First-principles data

Q: What does WC give for monoclinic K1 Pb2 Rb3 Zn2 in Pm, No. 6 (remark: doubtful: the gap is so narrow that the bands may be crossed or inverted)?
A: The theoretical smallest direct gap is 0.260 eV.

Q: What does B1WC give for NaRbFrSb in P-3m1?
A: The theoretical smallest direct gap is 0.955 eV.

Task: estimate the HSE06 result for vacancy-ordered double perovskite rubidium hexachloroplatinate (+1% isotropic strain within the (001) plane).
Answer: theoretical smallest direct gap 3.277 eV

Q: What does HISS give for BiAuTe in C2/c?
A: The theoretical smallest direct gap is 1.009 eV and the hole mass (harmonic mean over directions) is 0.349 m_e.

Q: What does GGA-PBEsol give for Zn<sub>2</sub>Hg<sub>2</sub>CdS<sub>5</sub> in R3m?
A: The theoretical smallest direct gap is 0.369 eV.

Task: estimate the HSE06 result for K<sub>2</sub>TeBrCl<sub>5</sub> in I4mm (uniaxial [100] strain of -1.2%).
Answer: theoretical smallest direct gap 3.406 eV, energy relative to the unstrained cell 0.103 meV/atom and uniaxial stress, positive in tension -0.218 GPa

Q: What does HSE06 give for M'-yttrium tantalate in P2/c (+1.2% shear deformation between [010] and [001])?
A: The theoretical smallest direct gap is 6.147 eV, the hole mass (harmonic mean over directions) is 1.897 m_e, the energy relative to the unstrained cell is 0.351 meV/atom and the shear stress is 0.768 GPa.
Measurements on unstrained YTaO4 (C2/c) find an optical gap of 5.0 eV (single crystal, absorption edge from Tauc plots of polarized transmittance).

Q: What does r2SCAN+D3(BJ) give for O1-nickel dioxide (uniaxial [1-100] strain of +1.6%)?
A: The theoretical smallest direct gap is 1.469 eV.

Q: What does LC-ωPBE give for orthorhombic SiS2 in Ibam (+2% uniaxial strain along [001])?
A: The theoretical smallest direct gap is 9.825 eV.

Q: What does GGA-PBEsol give for CsH<sub>5</sub>P<sub>2</sub>O<sub>8</sub> in P-1 (-1.5% isotropic strain within the (100) plane)?
A: The theoretical smallest direct gap is 5.494 eV.

Task: estimate the HISS result for In<sub>2</sub>AgLiSe<sub>4</sub> in I-4.
Answer: theoretical smallest direct gap 2.258 eV, hole mass (harmonic mean over directions) 0.551 m_e, shear modulus (Hill average) 16.12 GPa, Young's modulus (Hill average) 42.91 GPa, elastic constant C11 54.30 GPa and elastic constant C12 34.03 GPa

Task: estimate the PBE0@PBE result for Al<sub>3</sub>Ga<sub>2</sub>InN<sub>6</sub> in P3m1 ((0001) plane strained biaxially by -2.25%, remaining dimensions unchanged).
Answer: theoretical smallest direct gap 3.003 eV

Task: estimate the HLE17 result for γ-glycine (C<sub>2</sub>H<sub>5</sub>NO<sub>2</sub>) (under 4 GPa).
Answer: theoretical smallest direct gap 5.678 eV
In experiments on C2H5NO2 (P31) at ambient pressure, the optical gap is 4.86 eV (UV-vis transmission).

Q: What does HSE12s give for Bi<sub>2</sub>NiRuTi<sub>2</sub> in I-42d (with the lattice vectors of Ti<sub>2</sub>RuNiSb<sub>2</sub>)?
A: The theoretical smallest direct gap is 0.637 eV.

Q: What does DD-r2SCANH give for fluorite zirconia?
A: The theoretical smallest direct gap is 5.858 eV.
In the lab, ZrO2 (monoclinic, P21/c) shows a smallest direct gap of 5.3 eV (electron energy loss spectroscopy).

Task: estimate the v2-sregTM result for β-lead(II) oxide (under 4 GPa).
Answer: theoretical smallest direct gap 2.116 eV
When PbO (P4/nmm) at ambient pressure is measured, the smallest direct gap is 2.84 eV (300 K, optical absorption).

Q: What does PBE0@PBE give for Ag<sub>6</sub>SbPS<sub>6</sub> in R3?
A: The theoretical smallest direct gap is 3.176 eV.

Q: What does GW (G0W0 from HSE06) give for TiHfCa<sub>3</sub>O<sub>7</sub> in I4mm?
A: The theoretical smallest direct gap is 4.375 eV.

Q: What does OFR2 give for Cd<sub>4</sub>Pb<sub>6</sub>Se<sub>4</sub>TeS<sub>5</sub> in Pm (uniaxial [100] strain of -4.5%)?
A: The theoretical smallest direct gap is 0.604 eV.

Q: What does r²SCAN give for SrRu2S6 in P-31m (remark: doubtful: the gap is so narrow that the bands may be crossed or inverted)?
A: The theoretical smallest direct gap is 0.594 eV.

Q: What does HISS give for Al<sub>2</sub>AgLiSe<sub>4</sub> in I-4 (with the lattice vectors of LiAgGa<sub>2</sub>Se<sub>4</sub>)?
A: The theoretical smallest direct gap is 3.698 eV, the shear modulus (Hill average) is 20.91 GPa, the Young's modulus (Hill average) is 54.82 GPa, the elastic constant C11 is 67.92 GPa, the elastic constant C12 is 35.45 GPa and the elastic constant C13 is 41.27 GPa.

Q: What does revPBE0 give for Rb2K2AuBr2Cl in P2/m (+2.4% biaxial strain in the (001) plane)?
A: The theoretical smallest direct gap is 4.615 eV.

Task: estimate the HSE06+D3(BJ) result for Sn3S5Te in P31m.
Answer: theoretical smallest direct gap 1.869 eV

Task: estimate the evGW0@r2SCAN result for Hf<sub>4</sub>Se<sub>2</sub>TeS<sub>5</sub> in Cm.
Answer: theoretical smallest direct gap 1.334 eV